Calculated properties

Formula; Space group; experimental value; Method; Atomic volume [Å³ per atom]
Sc₄Si; P-1; -; r2SCAN; 22
Ti₃MoN₅; Pmma; -; r2SCAN; 10
TaFe₂Rh; F-43m; -; r2SCAN; 14
CoFe₃In₄O₁₂; P6₃/mmc; -; r2SCAN+U; 12
Cu₂Ga₂TaSe₅; R-3m; -; r2SCAN+rVV10; 19
Co₃CuAl₄; Im-3m; -; r2SCAN; 12
Ni3AlSn; P-3m1; -; r2SCAN; 14
SrMg₂Ge; Cmcm; -; r2SCAN; 26
CaAuSF; Cmme; -; r2SCAN; 18
P₂O₂Te; C2/c; -; r2SCAN+rVV10; 20
MnNbO₄; Cc; -; r2SCAN+U; 11
Ta2MoSi2N6; P63/mmc; -; r2SCAN; 11
YSi₂N₃; Ima2; -; r2SCAN; 13
CuSn₃As₅; P2₁/m; -; r2SCAN+rVV10; 27
o-zirconium(IV) nitride; -; Zr3N4 (I-43d): volume 10.94 Å³/atom (diffraction); r2SCAN; 13
Mn3AlAs3; P21/m; -; r2SCAN+rVV10; 17